DFT results

A two-dimensional (2D) nanosheet of WMoSe2Te2 (space group #6) (1L nanosheet) was studied in PBE0@PBE, where its theoretical energy gap equals 2.40 eV.
Within PBE+D3(BJ), a two-dimensional (2D) nanosheet of Sb2Se2Te (space group #160) (thickness of 3 layers) (remark: doubtful: the gap is so narrow that the bands may be crossed or inverted) is found to have a theoretical energy gap of 0.09 eV.
Within DFT-PBEsol, Ga4PBi2Sb (space group #121) is found to have a theoretical energy gap of 0.00 eV.
LiAgReI6 (space group R3) was studied in HSE06@PBE, where its theoretical energy gap equals 1.61 eV.
Within DFT-PBE, the (100) surface of LiFeP (space group P4/nmm) (9.1 Å film) (remark: doubtful) is found to have a theoretical energy gap of 0.00 eV.
Experimentally, bulk AlP (F-43m) has a band gap of 2.42 eV (298 K). Within HSE03, a (110) slab of cubic aluminum monophosphide (slab thickness = 5.8 Å) is found to have a theoretical energy gap of 0.94 eV.
A (110)-cut slab of gallium monoarsenide (ca. 10 Å thick, outermost arsenic exchanged for antimony) was studied in HSE06@PBE, where its theoretical energy gap equals 0.92 eV.
Experiment gives Ga2O3 (R-3c) a band gap of 5.1 eV (α, corundum). Within HSE06@PBE, alpha-gallia (space group #167) is found to have a theoretical energy gap of 4.40 eV.
FeAg3 (space group Pm-3m) was studied in DFT-PBE (remark: not the ground state), where its theoretical energy gap equals 0.00 eV.
HfTi2VO8 (space group P-1) was studied in DFT-PBEsol, where its theoretical energy gap equals 0.00 eV.
A (11-20) slab of TiSiC2 (space group #160) (slab thickness = 6.4 Å) was studied in HSE03, where its theoretical energy gap equals 1.34 eV.
Within r2SCAN+D4, a (11-20) slab of Li4CaMgSi2 (space group #160) (slab thickness = 6.7 Å) is found to have a theoretical energy gap of 0.39 eV.
In the lab, SnSSe (alloy, P-3m1) shows a band gap of 1.59 eV (nanostructure, diffuse reflectance). Within HSEsol, a two-dimensional (2D) nanosheet of SnSSe (space group #186) (thickness of 2 layers) is found to have a theoretical energy gap of 1.43 eV.
Within GLLB-SC, Mg2SeS (space group #8) is found to have a theoretical energy gap of 5.55 eV.
Within LAK, WMoS3Se (space group #6) is found to have a theoretical energy gap of 0.95 eV.
Experiment gives MoSSe (P3m1) an optical gap of 1.68 eV (film, 1 layer, photoluminescence). Within TPSS, a two-dimensional (2D) nanosheet of bulk Janus 3R-MoSSe (thickness of 2 layers) is found to have a theoretical energy gap of 0.72 eV.